First-principles data

1. Ga2La4O in I4/mmm, tetragonal, (1 1 2) surface plane: r2SCAN meta-GGA surface energy 0.80 J m-2
2. MnV2O4 in Fd-3m: SCAN cell volume per atom 10.8 Å³/atom; vs observed: volume 11.04 Å³/atom (diffraction)
3. In2Au2SeF6 in Fd-3m, cubic: the study of doping limits (r²SCAN, against HSE06's band edges) p-type doping limit relative to the valence band maximum -0.04 eV, n-type Fermi-level pinning position below the conduction band edge 0.25 eV
4. Ca15Ge7Si2O32 in P1, triclinic, neutral vacant germanium site (Va_Ge), Ge-rich: r2SCAN meta-GGA energy of formation 0.48 eV
5. SrIn2S4 in Fddd, Cd on In's site: r²SCAN+rVV10, against HSE06's band edges donor level below the CBM 2.39 eV, acceptor transition level relative to the valence band maximum 0.83 eV, ionisation energy of the defect's deepest level with respect to the closer band edge 0.83 eV, photon energy at the acceptor emission maximum 1.86 eV, defect capture barrier E_b (classical) 1.51 eV
6. otavite (cadmium(II) carbonate) in R-3c, rhombohedral: r2SCAN meta-GGA cell volume per atom 11.5 Å³/atom; vs observed: volume 11.39 Å³/atom (diffraction)
7. NaBa3GaAs2Te2 in P21/c: r²SCAN+rVV10 enthalpy of formation -1.39 eV atom⁻¹
8. BiSb (bismuth antimonide) in R3m, rhombohedral: r²SCAN+D4 enthalpy of formation -0.01 eV atom⁻¹
9. Zn18La5Ba2NaSi6 in P4/mmm, tetragonal: r²SCAN+rVV10 crystallographic density D_x 5.77 g/cm^3, ΔE vs. competing phases 87 meV atom⁻¹, cohesive energy 3.08 eV atom⁻¹, density of states at the Fermi level 0.34 per eV per atom
10. Ga3O4F in Pnnm: HSE06 hybrid DFT calculated smallest direct gap 4.90 eV, calculated SOC-corrected band gap 4.81 eV
11. KTaP2O8 in C2/m, monoclinic: r2SCAN meta-GGA crystallographic density D_x 3.78 g/cm^3, cohesive energy 5.86 eV atom⁻¹
12. Ba3Hf5O13 in Pmma: r2SCAN meta-GGA bulk modulus B_0 175 GPa
13. ordered In0.5Al0.5SiTe3 in I4/mcm, tetragonal, hydrogen in an interstitial position (H_i): the study of a defect (r²SCAN+rVV10, against HSE06's band edges) energy of formation of the defect with the Fermi energy at the gap centre, in the growth limit that favours it 1.79 eV
14. NaAcS2 in R-3m: r²SCAN+rVV10 total magnetic moment per atom 0.00 μB per atom
15. W7AlCa7Sr16SbO48 in P1, triclinic: r²SCANh cell volume per atom 13.5 Å³/atom
16. SnCoZr in P-62m, hexagonal, elements: metals: r2SCAN meta-GGA lowest E_f (antisite pair) 2.02 eV